Simulation summary

We ran BLYP+D3 on BiAsTe$_{3}$ (#11) and found that its calculated smallest valence-to-conduction band gap at the same k-point is 0.734 eV.

We ran DFT-PBEsol on HfW$_{2}$SiC$_{4}$ (#156) and found that its B$_{0}$ is 215 GPa.

We ran DFT-PBEsol on TiRuGe (#187) and found that its ΔE$_{f}$ is -0.5 eV atom⁻¹.

In the lab, unstrained LaAgOSe (P4/nmm) shows a = 4.125, c = 9.3 Å. When LaAgOSe (#129) (uniaxial strain ∥ [001]: -1%) is calculated with DFT (r2SCAN), the unit cell dimension a is 4.139 Å, the cell length c is 9.327 Å, the ρ$_{calc}$ is 7.102 g cm⁻³, the average nearest-neighbor distance is 2.579 Å, the minimum distance from O to its nearest neighbors is 2.392 Å and the first-shell O bond distance (max.) is 2.392 Å.

When Ti$_{2}$VNi (#123) is calculated with DFT (r2SCAN), the ΔE$_{f}$ is -0.2 eV atom⁻¹.

When HfMoGe$_{2}$ (#44) is calculated with DFT (r2SCAN), the electronic density of states near the Fermi level (within about 0.2 eV) is 0.843 states/eV per atom, the Fermi velocity averaged over the Fermi surface is 2.415 10⁵ m/s, the unscreened plasma energy averaged over polarisation directions is 2.982 eV and the product of resistivity and electron mean free path, averaged over directions is 18.19 10⁻¹⁶ Ω m².

When Fr$_{2}$K$_{2}$BrCl$_{3}$ (#6) is calculated with hybrid DFT (HSE06), the ΔE$_{f}$ is -2.0 eV atom⁻¹.

When Ca$_{3}$Hf$_{2}$PbO$_{9}$ (#164) is calculated with TM, the ΔE$_{f}$ is -2.8 eV atom⁻¹.

We ran OFR2 on BAl4Sb5 (Cm) and found that its ΔE$_{f}$ is 0.0 eV atom⁻¹.

We ran r2SCAN+D4 on BiP$_{3}$O$_{4}$F$_{4}$ (#1) and found that its conduction-band effective mass is 0.77 mₑ.

When Zr$_{3}$PtNi$_{2}$Zn$_{3}$ (#189) is calculated with TM, the ΔE$_{f}$ is -0.5 eV atom⁻¹.

We ran DFT (r2SCAN) on SrAu$_{4}$P$_{2}$ (#166) and found that its ρ$_{calc}$ is 11.10 g cm⁻³, its average nearest-neighbor distance is 2.636 Å, its unit cell dimension a is 4.453 Å, its cell length c is 24.50 Å and its avg. 1NN shell distance (Au site) is 2.854 Å.

We ran DFT-PBEsol on KNaZn$_{2}$P$_{2}$ (#164) and found that its Debye temperature Θ$_{D}$ from the average sound velocity is 359.9 K.

Experiment gives EuC2 (C2/c) a volume of 18.70 Å³/atom (298 K, diffraction). We ran PET-OMat-S (machine-learned potential) on EuC$_{2}$ (europium dicarbide) (#139) and found that its volume is 17 A^3/atom.

When HfV4W (F-43m) is calculated with DFT (LDA), the electronic density of states near the Fermi level (within about 0.2 eV) is 1.561 states/eV per atom.

We ran vdW-DF2 on In$_{2}$TeS$_{4}$ (#12) and found that its conduction-band effective mass is 0.37 mₑ.

When BaPtBiO$_{6}$ (#149) (uniaxial strain ∥ [11$\bar{2}$0]: +0.5%) is calculated with DFT (r2SCAN), the volume is 16 A^3/atom.

When KRb3Br3ClF4 (Amm2) is calculated with SevenNet-l3i5 (machine-learned potential), the polycrystalline transverse sound velocity is 1.392 km/s and the Debye temperature Θ$_{D}$ from the average sound velocity is 153.6 K.

When InGa$_{4}$N$_{3}$As$_{2}$ (#160) is calculated with DFT (r2SCAN), the unit cell dimension a is 3.576 Å, the cell length c is 44.52 Å, the ρ$_{calc}$ is 5.915 g cm⁻³ and the average nearest-neighbor distance is 2.060 Å.

When Sc$_{2}$TeSe$_{3}$ (#1) (under biaxial strain of -4.5% in the (010) plane) is calculated with DFT-PBEsol, the volume is 23 A^3/atom.

We ran DFT-PBEsol on Ni$_{2}$PdGe (#123) and found that its elastic constant C$_{13}$ is 167.0 GPa, its elastic constant C$_{33}$ is 283.6 GPa, its elastic constant C$_{44}$ is 109.9 GPa, its VRH Poisson's ratio is 0.322, its longitudinal wave velocity of the polycrystalline aggregate is 5.609 km/s and its polycrystalline transverse sound velocity is 2.872 km/s.

When Bi$_{2}$Rh (#12) is calculated with PET-MAD-S 1.6 (machine-learned potential), the highest zone-center phonon frequency of the computed cell is 131.8 cm⁻¹.

We ran hybrid DFT (HSE06) on SrCo$_{2}$Pb$_{2}$ (#139) (in the SrCo$_{2}$Sn$_{2}$ lattice) and found that its lowest optical-branch frequency at the BZ center (negative for an imaginary mode) is 71.66 cm⁻¹.

We ran WC on BaCdO$_{2}$ (#152) and found that its conduction-band effective mass is 0.39 mₑ.

We ran optB88-vdW on ZnCd3SSe2Te (Cm) (remark: doubtful: it includes the strain energy of another functional's geometry) and found that its E$_{mix}$ (ref. Zn$_{4}$SSe$_{2}$Te and Cd$_{4}$SSe$_{2}$Te, both Cm) is 10.13 meV per atom.

When Y$_{4}$AsP$_{2}$Se (#10) (under biaxial strain of -0.75% in the (001) plane) is calculated with PET-OMat-S (machine-learned potential), the strain energy is 1.181 meV per atom and the mean in-plane stress σ$_{∥}$ (positive = tensile) is -1.080 GPa.

When Hf$_{3}$ScAg$_{4}$ (#107) is calculated with r2SCAN+SOC, the calculated E$_{gap}$ is 0.0 eV.

We ran r2SCAN+SOC on Li$_{6}$AsBi (#187) (remark: doubtful: the gap is so narrow that the bands may be crossed or inverted) and found that its calculated E$_{gap}$ is 0.1 eV.

We ran TM on La$_{2}$Pt$_{2}$SbP (#156) and found that its electronic density of states near the Fermi level (within about 0.2 eV) is 0.440 states/eV per atom.

We ran r2SCAN+D4 on Cd$_{2}$SiS$_{4}$ (#121) (uniaxial strain ∥ [100]: +1%) and found that its calculated smallest valence-to-conduction band gap at the same k-point is 3.049 eV.

When CsKAg2O4 (C2) (-3% biaxial strain in the (001) plane) is calculated with DFT (r2SCAN), the strain energy is 5.623 meV per atom and the mean in-plane stress σ$_{∥}$ (positive = tensile) is -1.440 GPa.

We ran DFT (r2SCAN) on Ga$_{2}$S$_{2}$Te (#109) (under biaxial strain of +1.5% in the (110) plane) and found that its strain along the (110) plane normal is -0.993 %.